cubic PZO by DFT-r2SCAN -> incompressibility 171 GPa; vs experiment: PbZrO3 (orthorhombic (I), Pbam): bulk modulus 154 GPa (K0' fixed at 4, Birch-Murnaghan fit, X-ray diffraction)
tantalum niobium carbide TaNbC₂ (No. 166), (0001) biaxial strain, ε = -3% by r2SCAN+D3(BJ) -> volume per atom 10.6 Å^3/atom
cubic K2SnCl6 (Fm-3m), +0.75% biaxial strain in the (001) plane by PET-MAD-S 1.6 (machine-learned potential) -> elastic strain energy 0.174 meV per atom, average in-plane stress (tensile positive) 0.154 GPa
potassium lanthanum ruthenium oxide KLaRu₂O₆ (No. 38), (001) biaxial strain, ε = +1.5% by MACE-MPA-0+D3(BJ) (machine-learned potential) -> elastic strain energy 4.475 meV per atom, average in-plane stress (tensile positive) 3.859 GPa
SnSiO₄ (No. 12), (100) biaxial strain, ε = -1% by DFT (LDA) (remark: doubtful) -> hole effective mass mh* harmonically averaged over directions 2.472 mₑ
BaB6 (Pm-3m) by DFT-PBEsol -> volume per atom 11.0 Å^3/atom; vs experiment: volume 11.11 Å³/atom (diffraction)
titanium molybdenum sulfide TiMoS₄ (No. 187) by rev-vdW-DF2 -> volume per atom 18.4 Å^3/atom
SrRuO3 (I4/mcm), -3% biaxial strain in the (001) plane by DFT-r2SCAN -> total magnetic moment per atom 0.40 μB/atom; vs experiment: unstrained SrRuO3 (Pnma): saturation moment per atom 0.32 μB
ZrN (P63/mmc), +1.5% biaxial strain in the (0001) plane by PET-OMAD-S (machine-learned potential) -> volume per atom 12.0 Å^3/atom; vs experiment: unstrained ZrN (Fm-3m): volume 11.99 Å³/atom (diffraction)
disilicon dinitride oxide (Si₂N₂O) (No. 36), at 10 GPa by PET-MAD-S 1.6 (machine-learned potential) -> volume per atom 10.8 Å^3/atom; vs experiment: Si2N2O (Cmc21) at ambient pressure: volume 11.82 Å³/atom (diffraction)
SrC₂N₂S₂ (No. 15), uniaxial [010] strain of -1.6% by HSEsol -> calculated band-gap energy 4.81 eV
rock-salt CdS (Fm-3m) by DFT (LDA) -> E − EWZ 73.32 meV per atom